Calculated properties

HSE06 run on NaYbS2 in R-3m finished: cell volume per atom = 22.0 Å3/atom; vs expt.: volume = 22.07 Å³/atom (diffraction)
revPBE+D3 run on double perovskite Sr2YbNbO6 finished: μ_spin(Yb) = 0.84 Bohr magnetons
B3LYP run on demicheleite-(I) (BiSI) (remark: it relaxed far from the starting structure) finished: ΔE_f = -0.42 eV per atom; vs expt.: formation enthalpy = -121.2 kJ/mol (powder, 298 K, EMF with an ionic-liquid electrolyte)
rVV10 run on CuCrO2 in R-3m finished: unit-cell parameter a = 2.982 Å, c lattice constant = 17.424 Å; vs expt.: a = 2.973, c = 17.086 Å (delafossite 3R, ceramic, 300 K, hexagonal setting, powder XRD)
B3LYP run on VCl3 in R-3 finished: cell volume per atom = 42.7 Å3/atom; vs expt.: volume = 22.62 Å³/atom (diffraction)
PBEsol run on YGa in Cmcm finished: ΔE_f = -0.70 eV per atom; vs expt.: formation enthalpy = -140 kJ/mol (powder, high-temperature direct synthesis calorimetry)
PBE+D3 run on spessartine (Mn3Al2Si3O12) (remark: D3 may have made this false) finished: shear modulus of a randomly oriented polycrystal = 84.6 GPa, tensile modulus (isotropic) = 217 GPa, ν_iso = 0.282, c11 = 284 GPa, c12 = 107 GPa, c13 = 107 GPa; vs expt.: shear modulus = 93.35 GPa (garnet, single crystal, 298 K, Hill average of single-crystal constants, resonance), Poisson's ratio = 0.274 (garnet, single crystal, 298 K, Hill average of single-crystal constants, resonance), C11 = 310 GPa (295 K, Brillouin scattering), C12 = 113.5 GPa (spessartite, garnet, single crystal, 298 K, 95 mol% spessartite)
vdW-DF-cx run on chalcocyanite (CuSO4) finished: cell volume per atom = 11.4 Å3/atom; vs expt.: volume = 11.30 Å³/atom (diffraction)
r2SCAN run on Ba2TiO4 in P2_1/c finished: cohesive energy per atom = 6.16 eV per atom
PBE+D3 run on CuAu-type NbIr finished: c33 = 470 GPa, c44 = 150 GPa, c66 = 53.9 GPa
r²SCANh run on fayalite (Fe2SiO4) finished: ΔE_f = -2.18 eV per atom; vs expt.: formation enthalpy = -1479.9 kJ/mol (fayalite, 298 K)
AM05 run on Ag5IO6 in R-3c finished: unit-cell parameter a = 5.859 Å, c lattice constant = 32.631 Å; vs expt.: a = 5.937, c = 32.147 Å (diffraction)
r²SCAN+D3 run on CdCr2Se4 spinel (remark: D3 may have made this false) finished: longitudinal velocity of sound = 4.46 km s⁻¹, shear wave velocity = 2.20 km s⁻¹, T_Debye = 259 K; vs expt.: Debye temperature = 360 K (spinel, 90 K)
LDA run on bismuthinite (Bi2S3) in Pnma (remark: without LO-TO splitting) finished: highest-frequency Γ mode without LO–TO splitting = 291 cm-1
LAK run on CeRhIn5 in P4/mmm finished: unit-cell parameter a = 4.797 Å, c lattice constant = 7.702 Å; vs expt.: a = 4.638, c = 7.521 Å (tetragonal HoCoGa5-type, single crystal, 1.9 K, single-crystal neutron diffraction)
HSE06+D3 run on Bi12TiO20 in I23 finished: ΔE_f = -1.37 eV per atom